Formula	Symmetry	System	Theory	Volume [Å³ per atom]	observed
YSi2	P6/mmm	-	PET-OMAD-S (machine-learned potential)	18.6	volume 17.71 Å³/atom (diffraction)
GeSi3	P-4m2	-0.8% biaxial strain in the (001) plane	DFT-r2SCAN	20.5	-
CsCl-type rubidium chloride	-	-	DFT-PBE	32.0	RbCl (Fm-3m): volume 35.63 Å³/atom (diffraction)
trigonal C2HfNb	P-3m1	-	MACE-MPA-0 (machine-learned potential)	12.5	-
α-tantalum hemicarbide	P-3m1	at 6 GPa	MACE-MPA-0 (machine-learned potential)	13.6	Ta2C (P-3m1) at ambient pressure: volume 13.77 Å³/atom (293 K, diffraction)
zinc-blende boron phosphide	F-43m	at 20 GPa	DFT-PBEsol	10.4	BP (F-43m) at ambient pressure: volume 11.77 Å³/atom (diffraction)
wurtzite boron nitride	-	(10-10) biaxial strain, ε = -2%	non-SCC DFTB (tight binding)	6.1	unstrained BN (F-43m): volume 5.91 Å³/atom (diffraction)
trigonal ordered Sn0.25Si0.75	P3m1	(0001) biaxial strain, ε = -1.6%	vdW-DF-cx	23.3	-
cubic B4N3P	P-43m	-	PET-OMat-S (machine-learned potential)	7.4	-
tetragonal TaW2	I4/mmm	-	DFT-PBEsol	16.3	-
half-Heusler titanium nickel tin	-	at 7.5 GPa	DFT-PBE	16.6	TiNiSn (F-43m) at ambient pressure: volume 17.47 Å³/atom (diffraction)
body-centered cubic vanadium	-	(001) biaxial strain, ε = +0.5%	MEAM (force field)	14.0	unstrained V (Im-3m): volume 13.85 Å³/atom (300 K, diffraction)
L12 Co3Ta	Pm-3m	+1% axial strain in the [001] direction	EAM (force field)	12.4	unstrained Co3Ta (Pm-3m): volume 12.36 Å³/atom (diffraction)
rorisite (CaClF)	P4/nmm	at 6 GPa	DFT-r2SCAN	15.8	CaClF (P4/nmm) at ambient pressure: volume 17.23 Å³/atom (diffraction)
hexagonal CaPt5	P6/mmm	-	DFT-r2SCAN	18.1	-
rhombohedral InNaSe2	R-3m	(0001) biaxial strain, ε = +1.2%	PBE+rVV10L	24.7	unstrained InNaSe2 (R-3m): volume 23.79 Å³/atom (diffraction)
tetragonal BGaP2	P-4m2	(001) biaxial strain, ε = -1%	DFT-PBEsol	15.2	-
tetragonal AlNbRhRu	P4mm	-	PET-OMat-S (machine-learned potential)	14.9	-
orthorhombic barium monosilicide	Cmcm	-	DFT-PBE	31.7	volume 30.97 Å³/atom (diffraction)
halite (sodium chloride)	-	-	PET-OMat-S (machine-learned potential)	23.1	volume 22.19 Å³/atom (diffraction)
hexagonal AlCTiW	P-6m2	-	PET-OMAD-S (machine-learned potential)	13.2	-
rock-salt scandium monosulfide	-	+2.25% axial strain in the [110] direction	DFT-PBE	17.9	unstrained ScS (Fm-3m): volume 17.23 Å³/atom (diffraction)
cubic AgAl3	Pm-3m	-	PET-OMAD-S (machine-learned potential)	16.3	-
cubic In4N3P	P-43m	-	DFT-PBEsol	17.7	-